First-principles data

formula & space group & case & functional & remark & result & experimental value \\
\hline
siderite (FeCO3) & - & lattice fixed to that of MnCO3 & LDA & - & mean density of states in a window of roughly ±0.2 eV centred on E_F 1.399 states/eV per atom; highest spin magnetic moment among all atomic sites 3.518 μB & unstrained FeCO3 (calcite type, R-3c): ordered moment = 5 μB (for Fe, neutron diffraction) \\
Au-Ni-Cu-Ga compound AuNiCu4Ga4 & P4mm, tetragonal & - & PBEsol & - & heat of formation -0.05 eV/atom & - \\
PdHgP4 (palladium mercury phosphide) & Pc, monoclinic & - & PBEsol & - & mean Hg-site bond distance (CN = 5) 2.662 Å & - \\
W-Co-Al compound WCo2Al & Fm-3m, cubic & magnetic moments reversed on every other (111) plane & PBE & - & cell volume per atom 12.6 Å³ per atom & - \\
ZrTiO4 & P4/nbm & - & PBE & doubtful & hole effective mass (harmonic mean over directions) 2.886 mₑ & - \\
RbVMnO6 (rubidium vanadium manganese oxide) & Imma, orthorhombic & - & LDA & - & heat of formation -1.99 eV/atom & - \\
InSc3O6 (indium scandium oxide) & Pm, monoclinic & - & PBE & - & cell volume per atom 12.8 Å³ per atom & - \\
MgCdZn2O4 (magnesium cadmium zinc oxide) & Pm, monoclinic & - & MACE-MPA-0 (machine-learned potential) & - & minimum optical phonon frequency ω_min at the Γ point (imaginary modes negative) 45.55 cm⁻¹ & - \\
MgCr2O4 (magnesium chromium oxide) & Fd-3m, cubic & - & CHGNet 0.3.0 (machine-learned potential) & not the ground state & bulk modulus K 125 GPa & bulk modulus = 198.2 GPa (powder, synchrotron XRD in diamond-anvil cell to 10 GPa) \\
NbTeF2 & P4/mmm & +2.4% biaxial strain in the (001) plane & PBEsol & - & cell volume per atom 23.0 Å³ per atom & - \\
CdZnS2 (cadmium zinc sulfide) & P3m1, trigonal & - & PBE & - & CBM effective mass 0.14 mₑ & - \\
ZrSnS2Se2 & - & sheet & PBE & doubtful & mean density of states in a window of roughly ±0.2 eV centred on E_F 0.128 states/eV per atom & - \\
BaSrZr2O6 & Imm2 & at 4 GPa & r2SCAN+rVV10 & - & calculated smallest valence-to-conduction band gap at the same k-point 4.198 eV & - \\
Eu-Cd-Zn compound Eu2CdZn & P4/mmm, tetragonal & - & r2SCAN & - & magnetic moment 3.53 μB/atom & - \\
WMoS4 (tungsten molybdenum sulfide) & - & isolated sheet, lattice fixed to that of WMoSe4 & r2SCAN & - & ionization energy 5.78 eV & - \\
Li5CoMn2O8 (lithium cobalt manganese oxide) & C2, monoclinic & - & PBE+U & - & a 10.12 Å; cell length b 5.724 Å; c lattice constant 4.949 Å; β (conventional cell) 109.5 deg & - \\
Sr2HfNbO6 (strontium hafnium niobium oxide) & P4/mmm, tetragonal & - & PBE & doubtful: it includes the strain energy of another functional's geometry & heat of formation -3.09 eV/atom & - \\
KLaTi2O6 (potassium lanthanum titanium oxide) & Pmm2, orthorhombic & - & PBEsol & - & d_max from O to its first coordination shell 1.999 Å & - \\
Ga2O3 (gallium oxide) & P-3m1, trigonal & - & PBE & doubtful & c lattice constant 7.382 Å & - \\
In2Ga3N2As3 & Imm2, orthorhombic & +1% uniaxial deformation along [100] & r2SCAN+D3(BJ) & - & strain energy 0.715 meV atom⁻¹; tension-positive uniaxial stress 1.192 GPa & - \\
PbIrPAs & P3m1, trigonal & - & r2SCAN & - & cell volume per atom 25.1 Å³ per atom & - \\
Fe-Cu-Ni compound Fe4CuNi2 & R-3m, rhombohedral & - & AM05 & - & magnetic moment 1.72 μB/atom & - \\
K2TeBrF6 & Fm-3m, cubic & under an applied pressure of 2 GPa & PBEsol & - & cell volume per atom 21.3 Å³ per atom & - \\
CoNi3GeSi3 & Pm & on the lattice of PdNi3GeSi3 & PBE & - & mean density of states in a window of roughly ±0.2 eV centred on E_F 0.319 states/eV per atom & - \\